Simulation summary

Formula & Symmetry & System & Method & Remark & Result & measured \\
\hline
InTlS$_2$-III & - & - & LDA (VWN) & - & calculated band gap 0.25 eV & InTlS2 (C2/c): band gap 2.2 eV (indirect) \\
Ti$_6$CN$_5$ & C2/m, #12 & +1.5% biaxial strain parallel to (001) & GFN1-xTB (tight binding) & - & energy relative to the unstrained cell 5.919 meV/atom; mean in-plane stress, positive in tension 5.727 GPa & - \\
AgCrSe$_2$ & R3m, #160 & - & PBEsol & - & density 6.518 g/cm³; mean distance to the nearest neighbour 2.506 Å; lattice constant a 3.683 Å; lattice constant c 20.68 Å; mean distance from the Se site to its first shell of neighbours 2.577 Å & a = 3.681, c = 21.21 Å (300 K, diffraction) \\
HfZrC$_2$ & P4/mmm, #123 & - & r²SCAN & - & volume 12.8 Å³/atom & - \\
Ru$_4$Ge$_3$C & R3, #146 & +1% uniaxial deformation along [0001] & PET-OMat-S (machine-learned potential) & - & lowest optical phonon at the zone centre (negative if imaginary) 117.2 cm⁻¹ & - \\
In$_3$Ga$_2$AlN$_6$ & Cm, #8 & - & PBEsol & - & calculated smallest direct gap 0.528 eV & - \\
Al3PAs2 & P3m1 & - & GW (G0W0 from PBEsol) & - & calculated band gap 1.96 eV & - \\
Rb3Cl2Br & P-6m2 & -1.2% uniaxial strain along [0001] & PBE & - & energy relative to the unstrained cell 0.498 meV/atom; uniaxial stress, positive in tension -0.307 GPa & - \\
TlGaAs$_2$ & P4/mmm, #123 & - & PBEsol & - & density of states within about 0.2 eV of the Fermi level 0.373 states/eV per atom & - \\
AlIn$_3$P$_4$ & P$\bar{4}$3m, #215 & - & PBEsol & - & mean electron effective mass 0.11 m_e & - \\
SnPtSe$_2$S$_2$ & - & atomically thin sheet, under an in-plane biaxial strain of +3% & MACE-MPA-0+D3(BJ) (machine-learned potential) & - & energy relative to the unstrained cell 20.27 meV/atom; mean in-plane stress, positive in tension 2.623 N/m & - \\
YAgSTe & Pmm2, #25 & +1% biaxial strain parallel to (001) & GLLB-SC & - & hole mass (harmonic mean over directions) 0.634 m_e & - \\
NaCaSb & P4/nmm, #129 & - & HSE06 & - & calculated band gap 1.56 eV & - \\
ZnCdO$_2$ & P4/mmm, #123 & - & RPBE & doubtful & density of states within about 0.2 eV of the Fermi level 0.034 states/eV per atom & - \\
Zr2HfCN2 & I4/mmm & - & PBEsol & - & lowest optical phonon at the zone centre (negative if imaginary) 159.7 cm⁻¹ & - \\
CdGeSb4P2 & P-6m2 & at 3 GPa & r²SCAN & - & calculated band gap 0.00 eV & - \\